Computed values

formula; symmetry; case; functional; remark; result; measured
EuGe2-type BaSi2; -; -; GGA-PBEsol; -; "volumetric mass density 4.383 g cm⁻³; mean NN distance 2.696 Å; a-axis lattice constant 4.036 Å; unit-cell edge length c 5.196 Å; average nearest-neighbor distance at the 6-coordinate Ba site 3.269 Å"; density = 4.26 g/cm³ (high-pressure form, EuGe2 type), a = 4.065, c = 5.347 Å (polycrystal, powder XRD)
Rb2SeI4; I4/mmm; -; optB88-vdW; -; average electron effective mass 0.48 m_e; -
Ga2S2Te; I4_1md; -3% [100] uniaxial strain; GGA-PBEsol; without LO-TO splitting; highest optical phonon frequency at Γ 380 cm⁻¹; -
SrZn3Ag2; P6/mmm; -; r2SCAN meta-GGA; -; cell volume per atom 19.6 Å³/atom; -